Simulation summary

cubic gallium(III) arsenide, (110)-oriented surface, t_film = 10.0 Å by HSE06 => theoretical band gap 1.37 eV [measured: bulk GaAs (zincblende, F-43m): band gap = 1.42 eV (300 K, spectroscopic ellipsometry)]
rutile-type silicon dioxide, (100)-oriented surface, t_film = 10.5 Å by HSE06@PBE => theoretical band gap 6.74 eV [measured: bulk SiO2 (P42/mnm): optical gap = 8.75 eV (single crystal, 290 K, optical absorption threshold)]
Sn3PbS2Se2, two-dimensional crystal by HSE06 (remark: doubtful: the step to a band edge, which was taken from another method's bands, may not hold here) => theoretical band gap 1.67 eV
B20 RuGe by LDA (remark: doubtful: the gap is so narrow that the bands may be crossed or inverted) => theoretical band gap 0.13 eV [measured: band gap = 0.15 eV (B20 cubic, ceramic, electrical resistivity)]
cubic PdAu (space group Pm-3m, #221), (110)-oriented surface, t_film = 13.7 Å by PBE => theoretical band gap 0.00 eV
orthorhombic aluminum antimonide (AlSb) (space group Cmcm, #63) by PBE => theoretical band gap 0.00 eV [measured: AlSb (phase not stated): band gap = 1.6 eV (indirect, approximate absorption edge, optical absorption)]
chalcopyrite cadmium tin arsenide, (110)-oriented surface, t_film = 6.5 Å by PBEsol => theoretical band gap 0.25 eV [measured: bulk CdSnAs2 (chalcopyrite, I-42d): band gap = 0.26 eV (0 K)]
In4TeS3, sheet by HSE06@PBE => theoretical band gap 2.56 eV
rhombohedral Zn5S4Se (space group R3m, #160), (11-20)-oriented surface, t_film = 7.7 Å by optB88-vdW => theoretical band gap 2.41 eV
rock-salt CsF (space group Fm-3m), (110) surface, 17.1 Å film by HSE06 => theoretical band gap 5.73 eV [measured: bulk CsF (Fm-3m): band gap = 10.0 eV]
rhombohedral Zn2AlCr3S8 (space group R-3m, #166) by r2SCAN+rVV10 => theoretical band gap 1.23 eV
wurtzite cadmium sulphide, (11-20)-oriented surface, t_film = 6.2 Å by HSE06@PBE => theoretical band gap 2.97 eV [measured: bulk CdS (P63mc): band gap = 2.42 eV]
orthorhombic PbSn3O4 (space group Amm2, #38) by HSE06@PBE => theoretical band gap 0.69 eV
monoclinic W3MoS7Te (space group Cm, #8) by GLLB-SC => theoretical band gap 1.42 eV
hexagonal InGaO3 (space group P63/mmc), (10-10) surface, 11.5 Å film by HSE06@PBE => theoretical band gap 2.60 eV [measured: bulk InGaO3 (β-Ga2O3 type, C2/m): band gap = 3.3 eV (approximate)]
tetragonal chromium tantalate (CrTaO4) (space group I41md, #109) by r2SCAN+rVV10 => theoretical band gap 1.96 eV [measured: CrTaO4 (alloy, P42/mnm): band gap = 2.82 eV (UV-vis diffuse reflectance)]
rhombohedral GeBiSbTe4 (space group R3m, #160), two-dimensional crystal, 1 layer thick by rev-vdW-DF2 => theoretical band gap 0.35 eV [measured: bulk GeBiSbTe4 (trigonal, R-3m): band gap = 0.2 eV]
trigonal NiAg3Al6 (space group P-3m1, #164) by PBE => theoretical band gap 0.00 eV
trigonal Pb2SnSe3 (space group P-3m1, #164), (11-20)-oriented surface, t_film = 6.4 Å by RPBE => theoretical band gap 0.00 eV [measured: Pb2SnSe3 (alloy, Fm-3m): band gap = 0.1 eV (film, doped, 2 K, infrared Landau-level magneto-spectroscopy)]
orthorhombic KAlTi2O6 (space group Amm2, #38) by HSE06 => theoretical band gap 4.63 eV
orthorhombic PdTa2Se5 (space group Cmcm, #63) by PBE+D3(BJ) => theoretical band gap 0.00 eV
galena (PbS) (space group Fm-3m), (001) surface, 14.9 Å film by revTPSS => theoretical band gap 0.86 eV [measured: bulk PbS (Fm-3m): band gap = 0.41 eV (bulk)]
hexagonal close-packed metallic lead, (0001)-oriented surface, t_film = 14.6 Å by optB88-vdW => theoretical band gap 0.00 eV [measured: bulk Pb (phase not stated): band gap = 0 eV (a metal, no gap)]
monoclinic Hf2O2STe (space group P21, #4) by B3LYP => theoretical band gap 3.16 eV